Co4Ge (C2/c) (spins ferromagnetic) was studied in PBEsol, where its density of states N(E) averaged over approximately E_F ± 0.2 eV equals 0.955 states/eV per atom, its electron spin polarization in an energy window around E_F equals -41.79 % and its highest spin moment of any atom equals 1.451 Bohr magnetons.
Within LDA, In8As7Sb (#146) (uniaxially strained by +3% along [11-20]) is found to have a calculated bandgap energy of 0.00 eV.
Within PBEsol, K2ScTlCl6 (#146) (ordered R3 structure with 30% unlike-atom pairs) is found to have a heat of formation of -1.88 eV/atom.
SnGeSTe (Pm) (+3% uniaxial strain along [010], other dimensions held) was studied in TM, where its electron effective mass equals 0.26 m0.
Within v2-sregTM, MoP (P-6m2) is found to have a calculated bandgap energy of 0.00 eV. Measurements on it find a band gap of 0 eV (a metal, no gap).
SrAu5Zn (#119) was studied in r2SCAN, where its reflectivity R(λ = 589 nm) equals 68.48 %, its 589 nm refractive index equals 2.019, its extinction coefficient at 589 nm equals 4.063 and its extinction coefficient at 193 nm equals 1.494.
BaB6 (Pm-3m) was studied in r2SCAN, where its volume per atom equals 11.1 Å³ per atom. Experimentally, it has a volume of 11.11 Å³/atom (diffraction).
LuNiSi2 (#63) was studied in r2SCAN, where its density equals 7.997 g/cc, its average nearest-neighbor distance equals 2.489 Å, its lattice parameter a equals 3.922 Å, its cell length b equals 9.828 Å, its c lattice constant equals 6.246 Å and its average of the 12 shortest interatomic distances from the Si site equals 2.794 Å.
CaPbC2O6 (R-3) was studied in TM, where its orientationally averaged effective hole mass (harmonic average) equals 2.895 m0 and its median of the energy distribution of optical transitions equals 7.633 eV.
Ag2ZnGeS2Se2 (Fmm2) was studied in SevenNet-l3i5 (machine-learned potential), where its volume per atom equals 23.9 Å³ per atom.
YNi2Ga2 (#70) was studied in HSE06 (remark: without LO-TO splitting), where its highest Γ-point phonon frequency equals 289 cm^-1.
SrCaFeGeO6 (F-43m) (on the lattice of SrCaFeSnO6) was studied in r2SCAN, where its magnetic moment equals 0.42 Bohr magnetons per atom.
MgSb2O6 (#113) (same cell size and shape as MgBi2O6) was studied in SCAN, where its calculated bandgap energy equals 0.17 eV. Experimentally, unstrained MgSb2O6 (P42/mnm) has an optical gap of 4.05 eV (the middle of three measurements from 3.86 to 4.3 eV, at an unstated temperature).
Within RS-DDH, CClN (I4mm) is found to have a calculated smallest direct gap of 9.830 eV.
Within GFN1-xTB (tight binding), Al4As3Sb (#160) (remark: without LO-TO splitting) is found to have a highest Γ-point phonon frequency of 403 cm^-1.
Within optPBE-vdW, In6GaBi (P4/mmm) (-3% biaxial strain in the (100) plane) is found to have a density of states N(E) averaged over approximately E_F ± 0.2 eV of 0.476 states/eV per atom.
Within mTASK, ScP (#187) (ε = +3% along [11-20], all other strain components zero) is found to have a density of states N(E) averaged over approximately E_F ± 0.2 eV of 0.058 states/eV per atom.
Within PET-OMat-S (machine-learned potential), NbCu7 (Fm-3m) is found to have a polycrystalline shear modulus in the Voigt-Reuss-Hill approximation of 37.39 GPa, an isotropic Young's modulus in the Voigt–Reuss–Hill (VRH) scheme of 102.8 GPa, an elastic tensor component C11 of 163.6 GPa, an elastic tensor component C12 of 123.7 GPa, an elastic tensor component C44 of 56.86 GPa and a Poisson's ratio (Voigt–Reuss–Hill average) of 0.375.
Pb2MgSbAs (#36) was studied in PET-OMat-S (machine-learned potential), where its volume per atom equals 30.3 Å³ per atom.
Within PBEsol, Ni2CuIn2 (#164) ((0001)-plane biaxial strain: +1.5%) is found to have a density of states N(E) averaged over approximately E_F ± 0.2 eV of 0.583 states/eV per atom, a strain energy of 4.495 meV atom⁻¹ and an average in-plane stress (σ_xx + σ_yy)/2 (tensile > 0) of 3.138 GPa.
Within PBEsol, SrMnO3 (R-3c) (no spin) is found to have a lattice parameter a of 5.293 Å, a c lattice constant of 12.96 Å, a density of 6.036 g/cc and an average nearest-neighbor distance of 2.026 Å.
Te (#148) (pressure: 2 GPa) was studied in r2SCAN, where its calculated smallest direct gap equals 0.575 eV. In the lab, Te (P3121) at ambient pressure shows a band gap of 0.33 eV.
Within WC, BeMg3SeTe3 (#38) is found to have a calculated smallest direct gap of 2.025 eV.
Within r²SCAN+SOC, BaIrPtO6 (#149) ((0001)-plane biaxial strain: +1%) is found to have a magnetic moment of 0.28 Bohr magnetons per atom.